{"compound": "α-KHF2", "space_group": "I4/mcm", "system": "S substituting for F, 1 in 16", "method": "PBEsol", "theoretical largest spacing between adjacent energy levels near the Fermi level [eV]": 3.976, "theoretical highest occupied to lowest unoccupied eigenvalue gap [eV]": 0.412}
{"compound": "CdAs2", "space_group": "I4122", "system": "neutral Cd vacancy, 24-atom cell", "method": "PBE", "theoretical largest spacing between adjacent energy levels near the Fermi level [eV]": 0.414, "theoretical highest occupied to lowest unoccupied eigenvalue gap [eV]": 0.000, "experimental value": "undoped CdAs2 (tetragonal, I4122): band gap = 1.0 eV"}
{"compound": "calcite lutetium borate", "space_group": "R-3c", "system": "substitutional Cl on the O site (Cl_O), 16.7% Cl", "method": "mBJ", "remark": "doubtful", "theoretical largest spacing between adjacent energy levels near the Fermi level [eV]": 3.490}
{"compound": "cubic Hf5SiN8", "space_group": "F-43m", "system": "neutral missing Hf atom (V_Hf) (4-fold site), 28-atom cell", "method": "HSE06", "theoretical largest spacing between adjacent energy levels near the Fermi level [eV]": 0.673, "theoretical highest occupied to lowest unoccupied eigenvalue gap [eV]": 0.000, "net μ_spin per cell [Bohr magnetons]": 2, "maximum local spin moment [Bohr magnetons]": 0.415}
{"compound": "rhombohedral Al2PAs", "space_group": "R3m", "system": "neutral Al on the P site (Al_P), under +1% of biaxial strain in the (0001) plane ({111} on the underlying cubic axes), 64-atom cell", "method": "PBEsol", "theoretical largest spacing between adjacent energy levels near the Fermi level [eV]": 0.368, "theoretical highest occupied to lowest unoccupied eigenvalue gap [eV]": 0.000}
{"compound": "monoclinic Mg3Zn5O8", "space_group": "Pm", "system": "substitutional Ga on the Zn site (Ga_Zn) (site 5 of 5), 10% Ga", "method": "PBE", "theoretical largest spacing between adjacent energy levels near the Fermi level [eV]": 1.277, "theoretical highest occupied to lowest unoccupied eigenvalue gap [eV]": 0.000}
{"compound": "trigonal W2SSe3", "space_group": "P3m1", "system": "substitutional Br on the S site (Br_S), 1 in 4", "method": "HSE06", "theoretical largest spacing between adjacent energy levels near the Fermi level [eV]": 0.666, "theoretical highest occupied to lowest unoccupied eigenvalue gap [eV]": 0.000, "net μ_spin per cell [Bohr magnetons]": 1, "maximum local spin moment [Bohr magnetons]": 0.299}
{"compound": "SnGe2Si3N8", "space_group": "Pm", "method": "PBEsol+D3(BJ)", "theoretical largest spacing between adjacent energy levels near the Fermi level [eV]": 2.435, "theoretical highest occupied to lowest unoccupied eigenvalue gap [eV]": 2.435}
{"compound": "orthorhombic Ge2Si5", "space_group": "Imm2", "method": "LDA", "theoretical largest spacing between adjacent energy levels near the Fermi level [eV]": 0.333, "theoretical highest occupied to lowest unoccupied eigenvalue gap [eV]": 0.333}
{"compound": "orthorhombic Cd3MgS2Se2", "space_group": "Cmm2", "system": "neutral Cd interstitial (Cd_i), 32-atom cell", "method": "LDA", "remark": "doubtful", "theoretical largest spacing between adjacent energy levels near the Fermi level [eV]": 0.719}
{"compound": "kochkarite (PbBi4Te7)", "space_group": "P-3m1", "method": "HSE06@PBE", "theoretical largest spacing between adjacent energy levels near the Fermi level [eV]": 0.540, "theoretical highest occupied to lowest unoccupied eigenvalue gap [eV]": 0.540, "experimental value": "band gap = 0.2 eV"}
{"compound": "SiGe5N8", "space_group": "Pm", "method": "PBE0", "theoretical largest spacing between adjacent energy levels near the Fermi level [eV]": 4.870, "theoretical highest occupied to lowest unoccupied eigenvalue gap [eV]": 4.870}
{"compound": "trigonal germanium nitride (Ge3N4)", "space_group": "P31c", "system": "substitutional C on the N site (C_N) (site 4 of 4), 1 in 16", "method": "PBE+D3", "theoretical largest spacing between adjacent energy levels near the Fermi level [eV]": 0.995, "theoretical highest occupied to lowest unoccupied eigenvalue gap [eV]": 0.976}
{"compound": "orthorhombic AgCdVO4", "space_group": "Pnma", "system": "substitutional Cu on the Ag site (Cu_Ag), 1 in 4", "method": "r2SCAN", "theoretical largest spacing between adjacent energy levels near the Fermi level [eV]": 1.264, "theoretical highest occupied to lowest unoccupied eigenvalue gap [eV]": 1.264}
{"compound": "rhombohedral Bi2FeAlO6", "space_group": "R3", "method": "HSE06", "theoretical largest spacing between adjacent energy levels near the Fermi level [eV]": 3.076, "theoretical highest occupied to lowest unoccupied eigenvalue gap [eV]": 3.076, "maximum local spin moment [Bohr magnetons]": 4.193}
{"compound": "2H-molybdenum diselenide", "system": "neutral missing Se atom (V_Se), 24-atom cell", "method": "LDA", "theoretical largest spacing between adjacent energy levels near the Fermi level [eV]": 0.246, "theoretical highest occupied to lowest unoccupied eigenvalue gap [eV]": 0.246, "experimental value": "MoSe2 (P63/mmc): band gap = 1.1 eV (n-type)"}
{"compound": "KI", "space_group": "Immm", "system": "S substituting for I, under -2.25% of biaxial strain in the (110) plane, 1 in 16", "method": "r2SCAN0", "remark": "doubtful", "theoretical largest spacing between adjacent energy levels near the Fermi level [eV]": 3.146, "experimental value": "undoped KI (rocksalt, Fm-3m): band gap = 6.0 eV"}
{"compound": "monoclinic Mg2Cd3Te5", "space_group": "Cm", "system": "substitutional Al on the Cd site (Al_Cd) (site 2 of 3), 1 in 9", "method": "PBE", "theoretical largest spacing between adjacent energy levels near the Fermi level [eV]": 1.041, "theoretical highest occupied to lowest unoccupied eigenvalue gap [eV]": 0.000, "experimental value": "Cd0.6Mg0.4Te (alloy, F-43m): band gap = 2.35 eV (film, 5 K)"}
{"compound": "rhombohedral InGaO3", "space_group": "R-3", "system": "substitutional Pb on the Ga site (Pb_Ga), 12.5% Pb", "method": "LDA", "theoretical largest spacing between adjacent energy levels near the Fermi level [eV]": 1.008, "theoretical highest occupied to lowest unoccupied eigenvalue gap [eV]": 0.000, "experimental value": "undoped InGaO3 (β-Ga2O3 type, C2/m): band gap = 3.3 eV (approximate)"}
{"compound": "tetragonal Al2PSb", "space_group": "P-4m2", "system": "substitutional Sn on the Sb site (Sn_Sb), 1 in 8", "method": "PBEsol", "theoretical largest spacing between adjacent energy levels near the Fermi level [eV]": 0.232, "theoretical highest occupied to lowest unoccupied eigenvalue gap [eV]": 0.000}
{"compound": "HfGeO4", "space_group": "I41/a", "system": "neutral O interstitial, 24-atom cell", "method": "PBEsol", "theoretical largest spacing between adjacent energy levels near the Fermi level [eV]": 4.145, "theoretical highest occupied to lowest unoccupied eigenvalue gap [eV]": 4.145}
{"compound": "orthorhombic MgCd2Zn3O6", "space_group": "C222", "method": "HSEsol", "theoretical largest spacing between adjacent energy levels near the Fermi level [eV]": 1.932, "theoretical highest occupied to lowest unoccupied eigenvalue gap [eV]": 1.932}
{"compound": "monoclinic Ge3Si3N8", "space_group": "Pm", "method": "WC", "theoretical largest spacing between adjacent energy levels near the Fermi level [eV]": 3.054, "theoretical highest occupied to lowest unoccupied eigenvalue gap [eV]": 3.054}
{"compound": "tetragonal Ba3Hf2SnO9", "space_group": "P4/mmm", "system": "substitutional N on the O site (N_O) (site 2 of 4), 11.1% N", "method": "LDA", "theoretical largest spacing between adjacent energy levels near the Fermi level [eV]": 2.134, "theoretical highest occupied to lowest unoccupied eigenvalue gap [eV]": 0.000}
{"compound": "tetragonal Pb2ZrGeO6", "space_group": "I4mm", "system": "substitutional N on the O site (N_O) (site 3 of 3), 8.33% N", "method": "PBEsol", "theoretical largest spacing between adjacent energy levels near the Fermi level [eV]": 1.570, "theoretical highest occupied to lowest unoccupied eigenvalue gap [eV]": 0.000}
{"compound": "Na2BrCl", "space_group": "P4/mmm", "system": "neutral Cl-on-Br antisite, 32-atom cell", "method": "PBEsol", "theoretical largest spacing between adjacent energy levels near the Fermi level [eV]": 4.439, "theoretical highest occupied to lowest unoccupied eigenvalue gap [eV]": 4.439}
{"compound": "kesterite-type CZTS", "system": "under +2% of biaxial strain in the (001) plane", "method": "r2SCAN", "theoretical largest spacing between adjacent energy levels near the Fermi level [eV]": 0.377, "theoretical highest occupied to lowest unoccupied eigenvalue gap [eV]": 0.377}
{"compound": "InAl2P3", "space_group": "Pmm2", "method": "PBE", "theoretical largest spacing between adjacent energy levels near the Fermi level [eV]": 1.545, "theoretical highest occupied to lowest unoccupied eigenvalue gap [eV]": 1.545}
{"compound": "cubic ZnCd3S4", "space_group": "P-43m", "method": "HSE06@PBE", "theoretical largest spacing between adjacent energy levels near the Fermi level [eV]": 2.205, "theoretical highest occupied to lowest unoccupied eigenvalue gap [eV]": 2.205}
{"compound": "Bi4Sb2STe8", "space_group": "P-1", "system": "Sn substituting for Bi (next to 2 S and 4 Te), 1 in 8", "method": "r2SCAN+rVV10", "theoretical largest spacing between adjacent energy levels near the Fermi level [eV]": 0.326, "theoretical highest occupied to lowest unoccupied eigenvalue gap [eV]": 0.000}
{"compound": "triclinic MgCd2ZnSe4", "space_group": "P1", "system": "substitutional Bi on the Cd site (Bi_Cd) (site 2 of 2), 1 in 8", "method": "HSE06", "theoretical largest spacing between adjacent energy levels near the Fermi level [eV]": 1.602, "theoretical highest occupied to lowest unoccupied eigenvalue gap [eV]": 0.279, "maximum local spin moment [Bohr magnetons]": 0.445}
{"compound": "triclinic Bi3SbSeTe5", "space_group": "P1", "system": "substitutional Ti on the Bi site (Ti_Bi) (next to 1 Se and 5 Te), 1 in 9", "method": "PBEsol0", "remark": "doubtful", "theoretical largest spacing between adjacent energy levels near the Fermi level [eV]": 1.331}